DFT results

Formula & Space group & System & Functional & Remark & Result & lab value \\
\hline
orthorhombic KLiTa$_{2}$O$_{6}$ & Pmm2 & - & PBEsol & - & volume 12.5 Å³/atom & - \\
Sc3InGa2N6 & C2/c & - & PET-OMAD-S (machine-learned potential) & - & bulk modulus 205 GPa & - \\
trigonal Hg$_{6}$SSe$_{4}$Te & P3m1 & - & PET-OMat-S (machine-learned potential) & without LO-TO splitting & top optical phonon 226 cm-1 & - \\
vacancy-ordered double perovskite Rb2TeCl6 & Fm-3m & - & GW (G0W0@PBE) & - & calculated smallest direct gap 4.577 eV & - \\
tetragonal PtNi$_{2}$ & I4/mmm & - & PBEsol & - & lowest optical phonon at the zone centre (negative if imaginary) 144.4 cm⁻¹ & - \\
LiNbSe3 & R-3c & - & LAK & doubtful & density of states within about 0.2 eV of the Fermi level 0.103 states/eV per atom & - \\
Ge3N4 & P31c & +2% uniaxial strain along [0001] & PBE & - & lattice constant a 8.259 Å; lattice constant c 6.120 Å; density 5.033 g/cm³; mean distance to the nearest neighbour 1.855 Å; shortest distance from Ge to its first shell of neighbours 1.848 Å; longest distance from Ge to its first shell of neighbours 1.878 Å & unstrained Ge3N4 (α, P31c): a = 8.202, c = 5.941 Å, density = 5.25 g/cm³ \\
orthorhombic WVO$_{4}$ & Cmmm & - & PBE & - & energy of formation -2.15 eV/atom & - \\
CdZnGa4O8 & F-43m & - & WC & - & energy of formation -1.77 eV/atom & - \\
half-Heusler ZrCoAs & - & - & PBE & without LO-TO splitting & top optical phonon 245 cm-1 & - \\
monoclinic Hf$_{3}$TiNb$_{2}$N$_{6}$ & C2/m & -1.5% [001] uniaxial strain & r²SCAN & - & volume 10.9 Å³/atom & - \\
hexagonal CsCrF$_{4}$ & P$\bar{6}$2m & - & r²SCAN & - & largest spin moment on one atom 2.850 μB & - \\
pyrargyrite (silver orthothioantimonite) & - & P = 1.5 GPa & PW91 & - & mean electron mass 0.42 m_e & - \\
orthorhombic AIS & Aem2 & - & PET-OMAD-S (machine-learned potential) & - & volume 24.0 Å³/atom & AgInS2 (R-3m): volume = 19.76 Å³/atom (diffraction) \\
L12 Pt3Sn & Pm-3m & - & r²SCAN & - & density of states within about 0.2 eV of the Fermi level 0.277 states/eV per atom; mean Fermi velocity 3.225 10⁵ m/s & - \\
rutile HfO2 & P42/mnm & +1.5% biaxial strain in the (001) plane & PBE & - & energy relative to the unstrained cell 6.093 meV/atom; mean in-plane stress, positive in tension 5.100 GPa & - \\
monoclinic ThZr$_{2}$O$_{6}$ & C2/m & - & PBEsol & - & calculated band gap 4.39 eV & - \\
WMoO6 & P4/mmm & - & PBE & - & energy of formation -1.98 eV/atom & - \\
trigonal Cd$_{3}$MgZn$_{2}$O$_{6}$ & P31m & - & PBEsol & doubtful: the gap is so narrow that the bands may be inverted & hole mass (harmonic mean over directions) 0.259 m_e & - \\
fluorite-type nickel disilicide & - & under biaxial strain of +2.4% in the (001) plane, other dimensions fixed & r²SCAN & - & density of states within about 0.2 eV of the Fermi level 0.295 states/eV per atom; mean Fermi velocity 7.548 10⁵ m/s & - \\
monoclinic ScInN$_{2}$ & C2/m & - & r²SCAN & - & hole mass (harmonic mean over directions) 0.614 m_e & - \\
ZrTi2CoSi4 & Pmm2 & - & LDA & - & energy of formation -0.55 eV/atom & - \\
dhcp Al & P63/mmc & - & PBEsol & - & volume 16.2 Å³/atom & Al (Fm-3m): volume = 16.60 Å³/atom (diffraction) \\
tetragonal Ta$_{2}$RuFe & P4/mmm & - & PBEsol & - & density of states within about 0.2 eV of the Fermi level 0.688 states/eV per atom; mean Fermi velocity 3.746 10⁵ m/s; spin polarisation near the Fermi level 37.88 %; largest spin moment on one atom 1.432 μB & - \\
VSnSe$_{4}$ & - & nanosheet, ΔL/L$_{0}$ = +2% along the in-plane direction orthogonal to a shortest lattice vector, other dimensions clamped & PBEsol & - & work function 5.46 eV & - \\
orthorhombic MgFeF$_{4}$ & Cmmm & -0.75% [001] uniaxial strain & rSCAN & - & calculated band gap 0.00 eV & - \\
rhombohedral In$_{3}$GaS$_{6}$ & R3 & ε$_{biax}$ = +3% in the (0001) plane & PBEsol & - & energy relative to the unstrained cell 17.18 meV/atom; mean in-plane stress, positive in tension 4.418 GPa & - \\
hexagonal LiCaGa & P$\bar{6}$m2 & - & PBEsol & - & density of states within about 0.2 eV of the Fermi level 0.841 states/eV per atom & - \\
Ga2AlB3N6 & Amm2 & - & optB88-vdW & doubtful & hole mass (harmonic mean over directions) 0.845 m_e & - \\
KH2PO3S & Cm & +1% biaxial strain in the (010) plane & PBEsol & - & lattice constant a 6.555 Å; lattice constant b 6.219 Å; lattice constant c 5.966 Å; density 2.202 g/cm³; mean distance to the nearest neighbour 1.508 Å; shortest distance from P to its first shell of neighbours 1.555 Å & KH2PO3S (Cm): a = 6.549, b = 6.317, c = 5.894 Å (293 K, X-ray diffraction, on the paper's own axes) \\
trigonal CdZnSSe & P3m1 & - & PBE0@PBE & - & calculated smallest direct gap 2.169 eV & Cd0.5Zn0.5S0.5Se0.5 (wurtzite, P63mc): band gap = 2.43 eV (film, 300 K, optical transmission) \\
monoclinic In$_{5}$S$_{5}$Cl & P2$_{1}$/m & ε$_{biax}$ = +1.5% in the (001) plane & PBE & doubtful: the k-points may have missed a band edge, or a crossing of bands & hole mass (harmonic mean over directions) 0.856 m_e & - \\